{"formula": "alpha-Al2O3", "sg": "R-3c", "xc": "GGA-PBEsol", "theoretical band gap [eV]": 5.83, "experiment": "band gap = 9.0 eV (α (corundum), approximate value)"}
{"formula": "(11-20) LiNiOS surface", "sg": "P3m1, no. 156", "case": "7.5-Å-thick slab", "xc": "GGA-PBEsol", "theoretical band gap [eV]": 0.00}
{"formula": "(111) L12 Cu3Pt surface", "case": "4.3-Å-thick slab", "xc": "PW91", "theoretical band gap [eV]": 0.00, "experiment": "bulk Cu3Pt (ordered L1_2, Pm-3m): band gap = 0 eV (metallic, no gap)"}
{"formula": "MgS2", "sg": "R-3m, no. 166", "xc": "HSE", "theoretical band gap [eV]": 2.13}
{"formula": "ScNbSi2", "sg": "Pmc21, no. 26", "xc": "LDA", "theoretical band gap [eV]": 0.00}
{"formula": "(10-10) Li6SbAs surface", "sg": "R-3m, no. 166", "case": "6.5-Å-thick slab", "xc": "HSE06@PBE", "theoretical band gap [eV]": 1.08}
{"formula": "La2O2Se", "sg": "P-3m1", "case": "(11-20) surface, 8.1 Å film", "xc": "HSE06@PBE", "theoretical band gap [eV]": 3.32}
{"formula": "(11-20) hexagonal cadmium telluride surface", "case": "11.5-Å-thick slab", "xc": "PBE0@PBE", "theoretical band gap [eV]": 2.81, "experiment": "CdTe (P63mc): band gap = 1.47 eV (film, UV-Vis absorption)"}
{"formula": "HfOS", "sg": "P213", "case": "(001) surface, 8.5 Å film", "xc": "PW91", "theoretical band gap [eV]": 2.13}
{"formula": "MgZnSe2", "sg": "P63mc, no. 186", "xc": "GLLB-SC", "theoretical band gap [eV]": 2.95}
{"formula": "(100) GaAl4As5 surface", "sg": "Imm2, no. 44", "case": "8.0-Å-thick slab", "xc": "HSE06@PBE", "theoretical band gap [eV]": 1.77}
{"formula": "lithium fluoride (LiF)", "case": "(110) facet, 9.9-Å-thick slab", "xc": "HSE06@PBE", "theoretical band gap [eV]": 8.07, "experiment": "bulk LiF (Fm-3m): band gap = 13.6 eV (direct, at zone centre)"}
{"formula": "(11-20) CdZnSSe surface", "sg": "P3m1, no. 156", "case": "4.1-Å-thick slab", "xc": "GGA-PBE", "theoretical band gap [eV]": 2.49, "experiment": "Cd0.5Zn0.5S0.5Se0.5 (wurtzite, P63mc): band gap = 2.45 eV (film, 300 K, optical transmission)"}
{"formula": "In2AlP3", "sg": "Imm2, no. 44", "xc": "HSE06@PBE", "theoretical band gap [eV]": 2.14}
{"formula": "Zr3TiS8", "case": "ultrathin sheet", "xc": "HSE", "theoretical band gap [eV]": 1.64}
{"formula": "(100) YSc2InN4 surface", "sg": "I-4m2, no. 119", "case": "11.6-Å-thick slab", "xc": "HSEsol", "theoretical band gap [eV]": 1.93}
{"formula": "(110) WFe2Al surface", "sg": "Fm-3m, no. 225", "case": "6.2-Å-thick slab", "xc": "r²SCAN", "remark": "not the ground state", "theoretical band gap [eV]": 0.00}
{"formula": "MoVS4", "sg": "Pmma, no. 51", "case": "ultrathin sheet, 3L", "xc": "LDA", "theoretical band gap [eV]": 0.00}
{"formula": "Ta2Sn2Se7S", "case": "ultrathin sheet", "xc": "r²SCAN", "theoretical band gap [eV]": 0.00}
{"formula": "Hg2Mg3S4Se", "sg": "R3m", "case": "(11-20) surface, 8.2 Å film", "xc": "GGA-PBEsol", "theoretical band gap [eV]": 1.57}
{"formula": "IrCo", "sg": "C2/m", "xc": "GGA-PBEsol", "theoretical band gap [eV]": 0.00}
{"formula": "Cd6TeSSe4", "sg": "Cm, no. 8", "xc": "revPBE", "theoretical band gap [eV]": 0.58}
{"formula": "GaAlAsP", "sg": "P3m1, no. 156", "xc": "GGA-PBEsol", "theoretical band gap [eV]": 1.01}
{"formula": "HgZnSeSO8", "sg": "Pm, no. 6", "xc": "HSE", "theoretical band gap [eV]": 3.60}